Simulation summary

Crystal & Symmetry & Case & experiment & Functional & Result \\
\hline
TaRuP & #216 & - & - & G0W0 from r²SCAN, with spin-orbit coupling where it matters, averaged at 300 K, over all directions & G₀W₀ mean hole effective mass m_h* 0.72 m_e \\
NaInSb3As & #62 & temperature: 300, bands: hse06, carriers: electrons, doping: 19 & - & strained cells' stresses (r²SCAN) & longitudinal elastic constant supplied to AMSET 44 GPa \\
CaTeO4 (calcium tellurate) & #60 & - & - & r²SCAN & shear modulus 44 GPa; elastic modulus (E) 115 GPa \\
Ba16GeO17 & P1 & - & - & an independent-particle absorption spectrum (r²SCAN+rVV10, shifted to HSE06's gap) & theoretical blueshift of the optical absorption onset from the electronic band gap 1.04 eV; birefringence (λ = 589 nm) 0.006; refractive index at a wavelength of 589 nm 2.04 \\
TiO2 (titanium dioxide) & #164 & - & TiO2 (P42/mnm): volume 10.39 Å³/atom (diffraction) & B3LYP & average volume per atom 21 Å3/atom \\
Mg19BeSe19S & #160 & gap: G0W0, wavelength: 589, thickness: 500 & - & r²SCAN & theoretical Kane energy at the minimum direct band gap 0.03 eV \\
ZnGa2SiN4 & #121 & - & - & HSE & min[E_CB2(k) − E_CB1(k)] for k near the CBM (HSE06, up to 5 eV) 0.70 eV \\
Ti6Ge2N9(0001) surface & #164 & - & - & r²SCAN & electron work function 5.3 eV \\
NaLiYScSeS3 & #160 & - & - & HSE & theoretical band-gap energy 2.4 eV \\
perovskite calcium manganite & #62 & - & - & Boltzmann equation in r²SCAN+U & κ_C/(κ_P + κ_C) at T = 300 K (r2SCAN+U phonon BTE) 8.00 %; r2SCAN+U BTE mode-averaged phonon linewidth normalized by frequency at 300 K 1.60 % \\
NaTh2Si6N11(101) surface & #100 & - & - & r²SCAN & surface energy γ 1.9 J/m² \\
Mn3Al & #221 & - & - & r²SCAN & average volume per atom 14 Å3/atom \\